Simulation summary

We ran r²SCAN on Pt4SiGe3 [Pm] (+2% biaxial strain in the (100) plane) and found that its lattice constant a is 5.634 Å, its lattice constant b is 3.745 Å, its lattice constant c is 6.223 Å, its density is 12.98 g/cm³, its mean distance to the nearest neighbour is 2.462 Å and its shortest distance from Pt to its first shell of neighbours is 2.388 Å.
We ran PBEsol on LaPtPdIn2 [P4/nmm] (remark: doubtful) and found that its lattice constant a is 4.261 Å, its lattice constant c is 12.13 Å, its shortest distance from Pt to its first shell of neighbours is 2.664 Å and its longest distance from Pt to its first shell of neighbours is 2.798 Å.
We ran r²SCAN on Co3NiAl2 [Cm] (+1.6% biaxial strain parallel to (100)) and found that its lattice constant a is 10.30 Å, its lattice constant b is 2.711 Å, its lattice constant c is 5.206 Å, its density is 6.785 g/cm³, its mean distance to the nearest neighbour is 2.465 Å and its shortest distance from Ni to its first shell of neighbours is 2.455 Å.
When Hf2PtSe3Te3 [Cm] (uniaxial strain ε = +1.6% along [100]) is calculated with HSE06+D3, the lattice constant a is 14.87 Å, the lattice constant b is 3.849 Å, the lattice constant c is 8.871 Å, the density is 8.060 g/cm³, the mean distance to the nearest neighbour is 2.633 Å and the shortest distance from Pt to its first shell of neighbours is 2.522 Å.
When Cs4PtO4 [C2/m] (-1.5% biaxial strain parallel to (001)) is calculated with r²SCAN, the lattice constant a is 10.13 Å, the lattice constant b is 6.613 Å, the lattice constant c is 6.720 Å, the density is 6.098 g/cm³, the mean distance to the nearest neighbour is 2.383 Å and the shortest distance from O to its first shell of neighbours is 1.945 Å.
When gamma-TiAl (uniaxial strain ε = +0.75% along [110]) is calculated with r²SCAN, the lattice constant a is 2.822 Å, the lattice constant c is 4.044 Å, the density is 3.859 g/cm³, the mean distance to the nearest neighbour is 2.822 Å, the shortest distance from Ti to its first shell of neighbours is 2.822 Å and the longest distance from Ti to its first shell of neighbours is 2.848 Å. Experiment gives TiAl (tetragonal P4/mmm) a = 2.831, c = 4.067 Å (phase in multiphase Ta-doped Ti-Al alloy, XRD Rietveld refinement). Experiment gives unstrained TiAl (L1_0, P4/mmm) a density of 3.89 g/cm³.
We ran r²SCAN on ordered In0.8Ga0.2As [I-4] and found that its lattice constant a is 9.512 Å, its lattice constant c is 6.021 Å, its density is 5.508 g/cm³ and its mean distance to the nearest neighbour is 2.552 Å.
We ran HSE06 on AgPbSeF [P4/nmm] (+2% biaxial strain in the (001) plane) and found that its lattice constant a is 4.229 Å, its lattice constant c is 9.250 Å, its density is 8.290 g/cm³, its mean distance to the nearest neighbour is 2.674 Å, its shortest distance from F to its first shell of neighbours is 2.568 Å and its longest distance from F to its first shell of neighbours is 2.568 Å.
We ran r²SCAN on Sc4CoCu2Ga [R-3m] and found that its lattice constant a is 4.569 Å, its lattice constant c is 22.36 Å, its density is 5.368 g/cm³, its mean distance to the nearest neighbour is 2.721 Å, its shortest distance from Ga to its first shell of neighbours is 2.849 Å and its longest distance from Ga to its first shell of neighbours is 3.194 Å.
We ran PBEsol on MnCo3Pt2Ni2 [P-4m2] (pressurized to 4 GPa) and found that its lattice constant a is 3.613 Å, its lattice constant c is 7.200 Å, its density is 13.06 g/cm³ and its mean distance to the nearest neighbour is 2.522 Å.
We ran r²SCAN on HfTiCu [P4/nmm] (-0.75% biaxial strain parallel to (110)) and found that its lattice constant a is 3.066 Å, its lattice constant c is 10.65 Å, its density is 9.616 g/cm³, its mean distance to the nearest neighbour is 2.703 Å, its shortest distance from Hf to its first shell of neighbours is 2.838 Å and its longest distance from Hf to its first shell of neighbours is 3.372 Å.
When C8H7BrO2Ru [P-1] (pressurized to 2 GPa) is calculated with r2SCAN+D3(BJ), the lattice constant a is 6.332 Å, the lattice constant b is 7.201 Å, the lattice constant c is 9.229 Å, the density is 2.653 g/cm³, the mean distance to the nearest neighbour is 1.229 Å and the shortest distance from H to its first shell of neighbours is 1.074 Å. Experiment gives C8H7BrO2Ru (P-1) a = 6.108, b = 6.854, c = 11.658 Å (single crystal, 150 K, single-crystal X-ray diffraction, on the paper's own axes).
We ran r²SCAN on a two-dimensional crystal of MoReS4 (remark: doubtful) and found that its lattice constant a is 3.167 Å and its height between the outermost atoms is 3.200 Å.
We ran r²SCAN on Pt2Zn4GaSi [P-6m2] and found that its lattice constant a is 4.197 Å, its lattice constant c is 8.040 Å, its density is 10.15 g/cm³ and its mean distance to the nearest neighbour is 2.528 Å.
We ran HSE06 on Cu2CdHfSe4 [I-42m] (+1% uniaxial strain along [001]) and found that its lattice constant a is 5.857 Å, its lattice constant c is 11.57 Å, its density is 6.142 g/cm³, its mean distance to the nearest neighbour is 2.497 Å, its shortest distance from Se to its first shell of neighbours is 2.466 Å and its longest distance from Se to its first shell of neighbours is 2.659 Å.
We ran r²SCAN on Ti10ON [P-1] (+1% uniaxial strain along [001]) and found that its lattice constant a is 5.092 Å, its lattice constant b is 5.572 Å, its lattice constant c is 7.651 Å, its density is 4.689 g/cm³, its mean distance to the nearest neighbour is 2.068 Å and its shortest distance from Ti to its first shell of neighbours is 2.058 Å.